- LaIrGa [P4/nmm, no. 129]: r2SCAN density 9.82 g/cm³, energy above competing phases 53 meV/atom, cohesive energy 5.43 eV/atom, states at Fermi level 0.74 per eV per atom
- Y2ScPd [Pnma, no. 62]: PBE net moment 0.00 μB/atom
- H2N–Si–Si–Cl dimer with O inserted into the dimer bond: PBE strain and crowding energy 0.11 eV per dimer
- LuMgCu4 [F-43m, no. 216]: r2SCAN energy of formation -0.24 eV/atom
- rock-salt copper(I) iodide: r2SCAN+D4 net moment 0.00 μB/atom
- Heusler Co2FeGe [Fm-3m, no. 225]: r2SCAN largest atomic moment 3.12 μB, magnetisation 1.51 T, size of the spin polarisation at Fermi level 100 %; vs lab value: saturation moment per atom = 1.425 μB (full-Heusler)
- ZnTe (zinc telluride), (1 1 0) facet: HSE06, with the vacuum from r2SCAN+rVV10 ionisation energy by HSE06 5.64 eV, electron affinity by HSE06 3.33 eV; vs lab value: ionisation energy = 5.76 eV ((110) face); ZnTe (F-43m): electron affinity = 3.53 eV
- ZnIn2Te2O10 [P4_2/mnm, no. 136]: HSE06+D3 energy of formation -1.33 eV/atom
- Ca2IrB (11-20) surface [P-3m1, no. 164]: r2SCAN work function 3.20 eV
- GaAl3P2Se2 [R3m]: HSE06 calculated least direct gap 2.08 eV
- La3CO2 [P-3m1, no. 164]: r2SCAN+rVV10 calculated band gap 0.00 eV
- BaLu3Ir4 [P4/mmm, no. 123]: r2SCAN net moment 0.00 μB/atom
- Nb3Rh2Hg2 [I4/mmm, no. 139]: r2SCAN+rVV10 energy of formation -0.18 eV/atom
- 10 µm thick 2H-SiC layer with a doping concentration of 3 × 10¹⁵ cm⁻³: PBEsol energy above the binaries 0.6 meV per atom
- MgCuSb [Pnma, no. 62]: r2SCAN density 5.94 g/cm³, energy above competing phases 91 meV/atom, cohesive energy 2.96 eV/atom, states at Fermi level 0.09 per eV per atom
- RbLiY2O4 [R3m, no. 160]: r2SCAN volume 15.2 Å³/atom
- Rh supported on Ru-covered Ir(111) at 50°C under an external strain of −1%: RPBE harmonic vibrations M-CO stretch of atop CO 472 cm⁻¹
- MoS2 (dopant: Nb, doping density: 10^17/cm³, growth: 700 °C at anion share 0): VASP (PBEsol with hybrid band edges) log10 of the holes per cm³ 16.40, supersaturation -0.740 eV
- CsPdSi (0 0 1) surface [C2/m, no. 12]: r2SCAN+rVV10 work function 1.73 eV
- PbCdBr3 [P-3m1, no. 164]: r2SCAN+rVV10 energy of formation -0.88 eV/atom
- GaAs with 6% AlAs, doped with 10^19 cm⁻³ Zn, grown at 900 °C with anion share 0.66: HSE (33% exact exchange) defect energies in mass action (remark: in holes, at the solubility limit) log10 of the doping limit per cm³ 20.14
- SnSiS3 [Pnma, no. 62]: r2SCAN+rVV10 net moment 0.00 μB/atom
- 10^20.62 cm⁻³ Ga-doped silicon grown at a temperature of 900 °C: our DFT code (r2SCAN) (remark: in holes, at the solubility limit) log10 of the doping limit per cm³ 20.09
- antifluorite lithium selenide (1 1 1) surface: r2SCAN+rVV10 ionization energy 4.74 eV